Computed values

formula; space group; system; functional; remark; V/N [Å3/atom]; measured
BaEuIr2Ge6; Amm2; -; MACE-MPA-0 (machine-learned potential); -; 21.1; -
HgMg3S2Se2; Pmm2; -; DFT-PBEsol; -; 24.9; -
ilmenite CdSnO3; -; -; DFT-HSE06; -; 13.1; -
ZnTi5; P-6m2; -; DFT-PBEsol; -; 16.4; -
SnO2; C2/m; -; WC; -; 13.1; SnO2 (P42/mnm): volume 11.92 Å³/atom (diffraction)
Ni2InSn; Cmcm; -; DFT-PBEsol; -; 15.2; -
Sr2SnI6; C2/m; biaxial ε_∥ = -1.5%, (001) plane; HSE06+D3(BJ); -; 41.1; -
HfRu2B2; I4/mmm; at 12 GPa; DFT (LDA); -; 11.2; -
bcc Na; -; biaxial ε_∥ = -0.75%, (111) plane; DFT-r2SCAN; doubtful: the k-mesh, or the interpolation on it, may be too coarse; 37.4; unstrained Na (Im-3m): volume 37.71 Å³/atom (5 K, diffraction)
CdZn4SeTe4; R3m; +1.2% biaxial strain in the (10-10) plane; Stillinger-Weber (force field); -; 28.5; -
HfZrPd2Cu2Al2; P-4m2; -; PET-OMAD-S (machine-learned potential); -; 15.5; -
In4SiGe3O14; R-3m; -; MACE-MPA-0 (machine-learned potential); -; 10.7; -
β-tin Ge; I41/amd; -; DFT-r2SCAN; -; 18.7; Ge (Fd-3m): volume 22.64 Å³/atom (298 K, diffraction)
Al3B2N4Sb; R3m; -; MACE-MPA-0 (machine-learned potential); -; 11.2; -
CdHg5S2Se4; P1; biaxial ε_∥ = +1%, (001) plane; DFT-PBEsol; -; 27.8; -
Na3TaSeS3; Cm; -; SevenNet-0 (machine-learned potential); -; 29.8; -
RbAlPH; P63mc; biaxial ε_∥ = -1.5%, (0001) plane; DFT-PBEsol; -; 20.9; -
CaY2SnC; P4/mmm; -; DFT-PBEsol; -; 23.0; -
TiZr2S3Se3; P3m1; -; rVV10; -; 23.5; -
GaAlNP; Pmc21; -; MS0; -; 15.2; -
Cs2SrMgBi2; P-4m2; -; AM05; -; 43.8; -
Hg2SnSiAs4; I-4; -; PET-MAD-S 1.6 (machine-learned potential); -; 26.3; -
Ta2Ru; I4/mmm; -; revTPSS; -; 16.3; -
graphite (C); P63/mmc; -; rVV10; -; 8.8; volume 8.82 Å³/atom (diffraction)